Computed values

1. LaSc3S6 (P21/m): hybrid DFT (HSE06) computed least direct gap 1.42 eV
2. Pt2SeS (P-4m2): r2SCANh computed least direct gap 1.29 eV, density 10.40 g/cm³
3. tetragonal BCuHg<sub>2</sub>S<sub>4</sub> (#121): r2SCANh computed least direct gap 1.42 eV, computed band gap with spin-orbit coupling 1.15 eV, density 6.45 g/cm³, energy above competing phases 75 meV/atom
4. beta-HfMo<sub>2</sub>O<sub>8</sub>: hybrid DFT (HSE06) computed least direct gap 4.45 eV
5. Rb2CrO3 (C2/c): hybrid DFT (HSE06) computed least direct gap 3.47 eV
6. monoclinic O<sub>4</sub>RuSr (#13): hybrid DFT (HSE06) computed least direct gap 2.07 eV, computed band gap with spin-orbit coupling 2.06 eV
7. Sr2BiRhO6 (C2/m): hybrid DFT (HSE06) computed least direct gap 1.16 eV
8. orthorhombic SbScTe (#62): HSEsol computed least direct gap 0.78 eV, computed band gap with spin-orbit coupling 0.15 eV, density 6.67 g/cm³, energy above competing phases 41 meV/atom
9. cubic Au<sub>3</sub>Sb<sub>4</sub>Y<sub>3</sub> (#220): hybrid DFT (HSE06) computed least direct gap 1.12 eV, density 9.26 g/cm³, energy above competing phases -59 meV/atom [expt.: density = 9.35 g/cm³ (directly measured density)]
10. AgInSeS (I212121): hybrid DFT (HSE06) computed least direct gap 1.23 eV
11. monoclinic CuGaSSe (#9): hybrid DFT (HSE06) computed least direct gap 1.74 eV, density 4.95 g/cm³, energy above competing phases 6 meV/atom [expt.: CuGaSSe (I-42d): band gap = 2.08 eV (experimental value quoted from Samanta)]
12. rhombohedral C<sub>3</sub>N<sub>6</sub>Sc<sub>2</sub> (#167): hybrid DFT (HSE06) computed least direct gap 4.69 eV